| Compound | Space group | System | measured | Functional | Remark | Result |
|---|---|---|---|---|---|---|
| W2MoS6 | - | 2D sheet, -0.5% biaxial strain in its plane | - | DFT (PBE) | - | ionization energy 5.82 eV |
| HfWN2 | Imm2 | - | - | r2SCAN meta-GGA | doubtful: it includes the strain energy of another functional's geometry | E_form -0.97 eV/atom |
| Rb2CrW3O12 | C2/m | - | - | PBE+U | - | E_form -2.25 eV/atom |
| Sc4InN5 | Immm | - | - | DFT (PBEsol) | without LO-TO splitting | top zone-centre optical mode 622 cm-1 |
| RuPt2NiSi4 | Pm | - | - | MACE-MPA-0 (machine-learned potential) | - | E_form -0.63 eV/atom |
| MgCuO2 | Cm | - | - | DFT (PBEsol) | - | total magnetic moment per atom 0.03 μB/atom |
| InBiPBr | - | 2D sheet | - | DFT (PBE) | without LO-TO splitting | top zone-centre optical mode 250 cm-1 |
| Al4Sb3P | P-43m | -3% biaxial strain in the (001) plane | - | PET-OMat-S+D3(BJ) (machine-learned potential) | without LO-TO splitting | top zone-centre optical mode 392 cm-1 |
| chalcopyrite BeSnAs2 | I-42d | +0.5% uniaxial strain along [110] | - | PET-OMAD-S+D3(BJ) (machine-learned potential) | - | softest optical mode frequency at q = 0 (negative if unstable) 69.75 cm-1 |
| TaGeSi | Fdd2 | - | - | r2SCAN meta-GGA | - | density of states within about 0.2 eV of the Fermi energy 0.240 states/eV per atom |
| HfWO5 | Pm | +3.6% shear strain between [010] and [001] | - | r2SCAN meta-GGA | - | CBM effective mass 0.76 m_0 |
| LiMg | P4/mmm | on the lattice of LiBi | - | PW91 | doubtful | average Fermi velocity 9.309 10⁵ m/s |
| Sr2TiTaO6 | P4/mmm | -0.75% biaxial strain in the (001) plane | - | PET-MAD-S 1.6 (machine-learned potential) | - | elastic strain energy 1.850 meV atom⁻¹; mean in-plane normal stress in the tension-positive convention -3.194 GPa |
| SbNbF8 | Cmmm | - | - | optB88-vdW | - | harmonic mean of the directional hole effective masses 1.981 m_0 |
| ordered Sn0.375Si0.625 | R3m | - | - | PET-OMat-S (machine-learned potential) | - | modulus of rigidity (Hill average) 38.05 GPa; VRH Young's modulus 93.96 GPa; stiffness matrix element C11 113.7 GPa; stiffness matrix element C12 34.87 GPa; stiffness matrix element C13 26.81 GPa; stiffness matrix element C33 127.4 GPa |
| PtSi5C5Sn | P3m1 | - | - | TPSS | - | density of states within about 0.4 eV of the Fermi energy 0.117 states/eV per atom |
| TaNbSe5 | Cm | - | - | mBJ | - | harmonic mean of the directional hole effective masses 1.193 m_0 |
| ordered Hf0.5Ti0.5C | Pmmn | - | - | DFT (PBE) | - | volume per atom 11.4 Å³ per atom |
| ordered Si0.5Ge0.5 | R-3m | -1% biaxial strain in the (0001) plane | Si0.5Ge0.5 (diamond-type random alloy, Fd-3m): highest zone-centre phonon 490 cm⁻¹ (film, 300 K, Raman scattering) | Tersoff (force field) | without LO-TO splitting | top zone-centre optical mode 519 cm-1 |
| BaTiO3 | Amm2 | - | refractive index 2.395 (orthorhombic, at 589 nm, least principal value); BaTiO3 (P4mm): electronic permittivity 5.4 | DFT-LDA | - | mean electronic dielectric constant ε_∞ 5.626; long-wavelength refractive index n_∞ averaged over polarisation directions 2.372 |
| PdCoOSe | R3m | -1.5% uniaxial strain along [0001] | - | DFT (PBEsol) | - | density of states within about 0.2 eV of the Fermi energy 0.641 states/eV per atom; average Fermi velocity 2.127 10⁵ m/s; elastic strain energy 2.577 meV atom⁻¹; axial stress under uniaxial loading (tensile positive) -4.411 GPa |
| TlInS3 | R3m | +2% biaxial strain in the (0001) plane, other dimensions held | - | MACE-MPA-0+D3(BJ) (machine-learned potential) | - | elastic strain energy 7.684 meV atom⁻¹; mean in-plane normal stress in the tension-positive convention 2.637 GPa |
| PbSiC2 | P63mc | - | - | r²SCAN+D3(BJ) | - | volume per atom 14.1 Å³ per atom |
| Sb2Se3 | Pnma | +3% uniaxial strain along [010] | unstrained Sb2Se3 (Pnma): volume 27.09 Å³/atom (diffraction) | PBE+D3(BJ) | - | volume per atom 26.6 Å³ per atom |